First-principles data

rhombohedral PbNiO<sub>3</sub> (lead nickel oxide) (R-3) was studied in r2SCAN+U, where its net spin moment equals 0.0 μ_B/atom.
Within r2SCAN+rVV10, tetragonal ZnIn<sub>2</sub>P<sub>4</sub> (zinc indium phosphide) (I-42d) is found to have a net spin moment of 0.0 μ_B/atom.
trigonal Au (P-3) was studied in DFT-r2SCAN, where its net spin moment equals 0.0 μ_B/atom.
Within DFT-r2SCAN, CdZnSb3As (P21/c) is found to have a net spin moment of 0.0 μ_B/atom.
cubic Sc<sub>2</sub>N<sub>4</sub>S (Fd-3m) was studied in DFT-r2SCAN, where its net spin moment equals 0.0 μ_B/atom.
Within r2SCAN+rVV10, orthorhombic Li<sub>2</sub>GeSe<sub>3</sub> (Cmc2<sub>1</sub>) is found to have a net spin moment of 0.0 μ_B/atom.
Within r2SCAN+U, tetragonal Ni<sub>4</sub>MoO<sub>5</sub> (nickel molybdenum oxide) (I4/m) is found to have a net spin moment of 0.0 μ_B/atom.
tetragonal BaLi<sub>2</sub>SiS<sub>4</sub> (I-42m) was studied in DFT-PBEsol, where its net spin moment equals 0.0 μ_B/atom.
Within r2SCAN+rVV10, cubic HgCs<sub>2</sub>SbCl<sub>6</sub> (Fm-3m) is found to have a net spin moment of 0.0 μ_B/atom.
Within r2SCAN+rVV10, monoclinic NbOCl<sub>2</sub> (C2) is found to have a net spin moment of 0.0 μ_B/atom.
Within DFT-r2SCAN, orthorhombic Mn<sub>3</sub>As<sub>2</sub> (manganese arsenide) (Ibam) is found to have a net spin moment of 0.0 μ_B/atom. Measurements on Mn3As2 (C2/m) find a saturation moment per atom of 0.1938 μB (magnetometry).
Within DFT-r2SCAN, Sn11GeSe24 (P-3m1) is found to have a net spin moment of 0.0 μ_B/atom.